Simulation summary

Co2Be [I4/mcm]; r2SCAN; E_form -0.1 eV per atom
double perovskite Ba2YOsO6; r2SCAN; E_form -2.8 eV per atom
IO3 [P-1]; r²SCAN+D4; E_form -0.1 eV per atom
B2AsP [I-42d]; HSE06; E_form -0.3 eV per atom
Ta2VCo [Fm-3m]; r2SCAN; E_form -0.1 eV per atom
GdGa2 [P6/mmm]; r2SCAN; E_form -0.7 eV per atom [observed: formation enthalpy -218.4 kJ/mol (high-temperature direct synthesis calorimetry)]
PdSeCl [P-1]; r²SCAN+rVV10; E_form -0.5 eV per atom
AgHgAuS2 [P21], nonmagnetic calculation; r2SCAN; E_form -0.1 eV per atom
ZrAl3C3 [R3m]; r2SCAN; E_form -0.4 eV per atom
Bi2CoHfO6 [P21/c]; r2SCAN; E_form -1.9 eV per atom
CuC3Te [P-3m1]; r²SCAN+rVV10; E_form 0.0 eV per atom
TlHg2ScF6 [Pmmm]; r²SCAN+rVV10; E_form -2.6 eV per atom